Calculations on F<sub>3</sub>FeNa (Cmcm, #63) (spins antiparallel between neighbouring (001) planes) with r2SCAN yield a magnetic moment per atom of 0.00 μB per atom.

With PBEsol, we obtain for Al<sub>5</sub>As<sub>5</sub>GaP (Cm, #8) a heat of formation of -0.43 eV per atom.

With MACE-MPA-0 (machine-learned potential), we obtain for ordered ZnSe<sub>0.5</sub>Te<sub>0.5</sub> (P-4m2, #115) a heat of formation of -0.58 eV per atom.

With r2SCAN, we obtain for O<sub>2</sub>Sn (P4<sub>2</sub>/nmc, #137) (remark: without LO-TO splitting) a top zone-centre optical mode of 736 1/cm. When O2Sn (rutile, P42/mnm) is measured, the highest zone-centre phonon is 776 cm⁻¹ (B2g Raman).

With TPSS, we obtain for Ba<sub>2</sub>O<sub>6</sub>RuTa (Fm-3m, #225) a DOS near E<sub>F</sub> (about ±0.2 eV) of 0.324 states/eV per atom, a spin polarization near E<sub>F</sub> of -91.54 % and a highest spin magnetic moment among all atomic sites of 0.750 μ_B.

Calculations on BiLi<sub>2</sub>NbO<sub>6</sub> (R3, #146) ((0001) in-plane biaxial strain of +3%) with optB88-vdW yield an E<sub>strain</sub> of 15.40 meV atom⁻¹ and an average in-plane stress (tensile positive) of 6.106 GPa.

With PBE+D3(BJ), we obtain for tetragonal BiClO (P4/nmm, #129) a cell volume per atom of 18.6 Å^3/atom. Experimentally, BiClO (P4/nmm) has a volume of 18.49 Å³/atom (293 K, diffraction).

Calculations on Co<sub>3</sub>Fe<sub>4</sub>Pt (P4/mmm, #123) with EAM (force field) yield a bulk modulus B of 214 GPa.